Within PBE, neutral antisite nickel on the aluminum sublattice (site 2 of 4) in rhombohedral Al4Cu2Ni (R3m) (28 atoms/cell) is found to have a largest atomic shift in the host crystal of 0.105 Å.
A nanosheet of rhombohedral CdCl2 (cadmium dichloride) (R-3m) (3 layers thick) was studied in LDA, where its EA equals 4.80 eV.
Within PBE, Ta substituting for Ti in rutile TiO2 (P42/mnm) (1 in 8) is found to have a calculated max. energy gap near EF of 2.152 eV and a calculated HOMO-LUMO gap of 0.000 eV. When undoped TiO2 (rutile, P42/mnm) is measured, the band gap is 3.1 eV.
Within rVV10, a nanosheet of monoclinic BiScSb2Te6 (Cm) (2 layers thick) (remark: doubtful) is found to have a CBM effective mass of 0.18 m₀.
monoclinic ordered W0.5Mo0.5Te2 (Pm) was studied in PBE (remark: doubtful: it includes the strain energy of another functional's geometry), where its formation energy from the elements equals -0.16 eV atom⁻¹.
Within PBEsol, the (100) facet of monoclinic RbGeCl3 (rubidium germanium trichloride) (P21/m) (5.5 Å thick film) is found to have an ionization energy of 6.32 eV.
Within PBEsol, orthorhombic ordered PdGe0.5Si0.5 (100) (Pmn21) (5.2 Å thick film) is found to have a work function φ of 4.61 eV.
orthorhombic ordered Si1.5Ge0.5C (100) (Imm2) (4.7 Å thick film) was studied in PBEsol, where its ⟨dNN⟩ equals 1.954 Å, its film thickness measured between the outermost atomic centers equals 4.413 Å and its closest atom–atom distance equals 1.815 Å.
The (010) surface of Ti2CN (C2/m) (6.0 Å film) was studied in PBEsol, where its ⟨dNN⟩ equals 1.999 Å, its film thickness measured between the outermost atomic centers equals 4.557 Å and its closest atom–atom distance equals 1.947 Å.
Within PET-OMat-S (machine-learned potential), neutral antisite indium on the gallium sublattice in rhombohedral Al2GaInO6 (R3) (40 atoms per supercell, pure elements as reference) is found to have an E_f of 0.97 eV.
Within AM05, GeSiCSn (R3m) is found to have a DOS within ~0.4 eV of EF of 0.064 states/eV per atom.
The (001) surface of Ge4Si (C2/m) (8.5 Å film, hydrogen-capped) was studied in rev-vdW-DF2, where its ionization energy equals 4.55 eV.
A neutral scandium vacancy in rhombohedral ScFeO3 (R32) (40 atoms/cell) was studied in BLYP, where its calculated max. energy gap near EF equals 0.409 eV and its calculated HOMO-LUMO gap equals 0.409 eV.
The (100) surface of VWMoSi6 (Fmm2) (4.5 Å film) was studied in PBEsol, where its work function φ equals 4.54 eV.
Within LDA, the (100) surface of Li2Bi2Se3S (Imm2) (14.0 Å film) is found to have an EA of 4.39 eV.
Within PBE, a nanosheet of GeBiInTe4 (+1% in-plane biaxial strain) (remark: doubtful) is found to have an EA of 4.52 eV.
ilmenite-type nickel titanium trioxide was studied in PBE, where its largest local magnetic moment (spin contribution) equals 1.536 Bohr magnetons. Experimentally, NiTiO3 (R-3) has an ordered moment of 2.25 μB (for Ni).
orthorhombic nickel monogermanide (001) (5.7 Å thick film) was studied in optB88-vdW (remark: doubtful: it includes the strain energy of another functional's geometry), where its surface energy equals 1.47 J m⁻².
monoclinic ordered SnS0.5Se1.5 (C2/m) was studied in rSCAN, where its calculated band gap equals 0.76 eV.
beta-gallium sesquioxide (100) (17.9 Å thick film) was studied in LDA, where its EA equals 5.07 eV. When the (100) surface of Ga2O3 (C2/m) is measured, the electron affinity is 4 eV (single crystal, (100) face, photoemission spectroscopy).
Within SevenNet-0 (machine-learned potential), a neutral Cr vacancy in rhombohedral CrCl3 (R-3) (32-atom cell, Cr-rich) (remark: doubtful: it includes the strain energy of another functional's geometry) is found to have an E_f of 4.60 eV.
TiNbMoSi6 (P2) was studied in PBE, where its calculated band gap equals 0.00 eV.
Sn2Ge5Si (P3m1) was studied in r2SCAN, where its a-axis length equals 4.135 Å and its c-axis length equals 13.71 Å.
Within revPBE+D3(BJ), the (110) facet of tetragonal ZnSnSb2 (zinc tin antimonide) (I-42d) (4.4 Å thick film) is found to have an EA of 4.14 eV.
Within LDA, trigonal Bi2SrO6 (11-20) (P-31m) (8.4 Å thick film) (remark: doubtful: it includes the strain energy of another functional's geometry) is found to have a surface energy of 1.21 J m⁻².
geikielite (MgTiO3) (R-3) was studied in r2SCAN, where its formation energy from the elements equals -3.24 eV atom⁻¹. As measured, it has a formation enthalpy of -1572.6 kJ/mol (298.15 K, solution calorimetry).
Nickel-site platinum in tetragonal NiCo2Si6 (I4/mmm) (1-in-5 replacement) was studied in PBE, where its a-axis length equals 3.812 Å, its c-axis length equals 16.26 Å, its average bond length at the dopant site (8 nearest neighbors) equals 2.473 Å and its volume change per atom equals 1.464 %.
trigonal ZnCdMg2O4 (11-20) (P3m1) (8.4 Å thick film) was studied in MACE-MPA-0+D3(BJ) (machine-learned potential), where its surface energy equals 1.27 J m⁻².
The (10-11) facet of hexagonal Rb2CO3 (dirubidium carbonate) (P63/mcm) (4.1 Å thick film) was studied in PBEsol, where its ionization energy equals 3.54 eV.
Within PBE, the (100) surface of HfO2 (P42/nmc) (7.2 Å film) is found to have a ⟨dNN⟩ of 2.023 Å, a film thickness measured between the outermost atomic centers of 5.689 Å and a closest atom–atom distance of 2.008 Å.
Within HSE06@PBE, trigonal Zn2CdMgO4 (P3m1) is found to have a calculated max. energy gap near EF of 1.933 eV and a calculated HOMO-LUMO gap of 1.933 eV.
P substituting for S (site 3 of 4) in HgZn3S4 (Pm) (under +2% of biaxial strain in the (010) plane ({11-20} on the underlying hexagonal axes), 1 in 16) was studied in PET-OMat-S (machine-learned potential), where its substitution energy E_sub equals 1.78 eV.